Within HSE06, a (010) slab of IrCo (~8 Å thick ({0001} of the parent hexagonal lattice)) is found to have a theoretical VBM–CBM gap of 0.00 eV.
Within MS0, the orthorhombic Bi2SSe2 (001) surface (Pnma, No. 62) (d_slab = 11.5 Å) is found to have a theoretical VBM–CBM gap of 1.46 eV.
Within PBEsol, the (11-20) surface of VMo3Ga2C2 (P3m1) (6.0 Å film) is found to have a theoretical VBM–CBM gap of 0.00 eV.
Within LDA, the monoclinic RbZnI3 (001) surface (C2/m, No. 12) (d_slab = 17.5 Å) is found to have a theoretical VBM–CBM gap of 3.23 eV.
Within r²SCAN, the tetragonal RbMgAgTe2 (100) surface (I-4m2, No. 119) (d_slab = 9.0 Å) (remark: doubtful: the cells may differ in a second way, such as a distortion that only some of them made, so their differences needn't come from the stated change) is found to have a theoretical VBM–CBM gap of 1.91 eV.
Within PBEsol, Gd2Ni8SiGe (Immm) is found to have a theoretical VBM–CBM gap of 0.00 eV.
A sheet of SnSSe (P2/m) (2 layers) was studied in HSE06+D3, where its theoretical VBM–CBM gap equals 1.73 eV. Experimentally, SnSSe (alloy, P-3m1) has a band gap of 1.59 eV (nanostructure, diffuse reflectance).
Within HSE06, a (001) slab of monoclinic potassium dithiomolybdate (K2MoO2S2) (C2/c, No. 15) (d_slab = 4.1 Å) is found to have a theoretical VBM–CBM gap of 3.58 eV.